Calculated properties

Crystal; Symmetry; Case; Method; Remark; Result; experiment
Sr3Ni6As2P4; Immm; -; r²SCAN; -; bulk modulus 77 GPa; -
PtTh2N2; P-3m1; neutral point defect V_N; r²SCAN; -; change of the net moment by a vacancy 0.00 μB; -
TaNbCu2Al2; Amm2; (011) surface; r²SCAN; -; surface energy 2.37 J/m2; -
Ni2Ir3Pt3; P4/nmm; -; r²SCAN; -; formation energy -0.06 eV/atom; -
Ba2PF; R-3m; -; r²SCAN; -; formation energy -2.25 eV/atom; -
TiV2Tc2; I4/mmm; ion: V, by: vacancy, directions: 1; a learned potential (on structures that it relaxed and DFT didn't); -; migration barrier for V by vacancies along the easiest path, by a learned potential 1.20 eV; -
MgCoCrO4; Imma; -; r²SCAN; -; "largest atomic moment 2.38 μB; magnetisation 0.00 T; lead of parallel spins over the best other order -21 meV per magnetic atom"; -
Bi5Te7; C2/m; no spin; r2SCAN+rVV10; -; volume 42.0 Å³/atom; -
CaCu2TiO4; P2/c; -; r²SCAN; -; "density 4.45 g/cm³; energy above competing phases 66 meV/atom; cohesive energy 5.51 eV/atom"; -
Ni2TlP2; I4/mmm; -; r²SCAN; -; "shear modulus 22 GPa; Young's modulus 57 GPa"; -
Sc5O7; C2/m; (20-3) surface; r2SCAN+rVV10; -; work function 3.45 eV; -
Zr5B4As2N2; P-3m1; -; r²SCAN; -; "density 6.24 g/cm³; energy above competing phases 217 meV/atom; cohesive energy 6.42 eV/atom; states at Fermi level 0.26 per eV per atom"; -
V15RhB16; Pmm2; -; r²SCAN; -; bulk modulus 287 GPa; -
IrSbS; Pmn2_1; -; r²SCAN; -; electronic permittivity by r2SCAN 14.14; -
Ca47Sc2Al17; P1; species: N2; r²SCAN; -; "energy given off on taking up N2 7.06 eV per molecule; mass that the first step takes up as N2 1.9 %"; -
Sr6YPd17; R3m; -; r²SCAN; -; magnetic moment 0.00 μB/atom; -
TiIrP; F-43m; -; r²SCAN; -; volume 16.0 Å³/atom; -
Ba11Ir4O24; I4_1/a; -; r²SCAN; the magnetic order is undecided; magnetic moment 0.05 μB/atom; -
Ba2MgTe3; Pnma; (001) surface; r²SCAN; -; surface energy 0.35 J/m2; -
Al5Ti3O13; P-1; -; BEEF-vdW; the magnetic order is undecided; "largest atomic moment 0.26 μB; magnetisation 0.00 T; size of the spin polarisation at Fermi level 97 %; lead of parallel spins over the best other order 0.0 meV per magnetic atom"; -
Rb4Ba4TiNb2WO15(O2); P1; -; HSE06; -; calculated band gap 4.85 eV; -
Ba4Al6O13; R32; -; HSE06; -; calculated least direct gap 5.19 eV; -
V17S32; C2/m; -; GGA-PBEsol; -; "density 4.00 g/cm³; energy above competing phases 28 meV/atom; states at Fermi level 0.55 per eV per atom"; -
MoS8; P-1; -; r2SCAN+D4; -; "density 2.96 g/cm³; energy above competing phases 38 meV/atom"; -
BiCu3Al4O12; Im-3; (110) surface; r²SCAN; -; surface energy 1.43 J/m2; -
NaMg2GaTe4; I-42m; (102) surface; r2SCAN+rVV10; perhaps lowered by a distortion; surface energy 0.41 J/m2; -
BiPd3Te3; P3m1; (0001) surface, sites: 1; RPA, on RPBE's structures; -; "adsorption energy of O in the RPA 1.29 eV; adsorption energy of OH in the RPA 0.57 eV; adsorption energy of O less that of OH in the RPA 0.72 eV"; -
BaMo2O5; P2/m; (11-2) surface, slab: large; r²SCAN; -; "adsorption energy of H by r2SCAN -0.84 eV; adsorption energy of N by r2SCAN -1.46 eV; adsorption energy of H less that of N by r2SCAN 0.62 eV"; -
SrBeSi; P6_3/mmc; -; r2SCAN+rVV10; -; volume 21.5 Å³/atom; -
Fe7Ga3; C2/m; (20-1) surface; r²SCAN; -; work function 4.50 eV; -
hcp elemental silver; -; -; r²SCAN; -; magnetic moment 0.00 μB/atom; -
sodium nitrate; P2_1/m; -; r2SCAN+rVV10; -; volume 11.6 Å³/atom; NaNO3 (R-3c): volume = 12.48 Å³/atom (293 K, diffraction)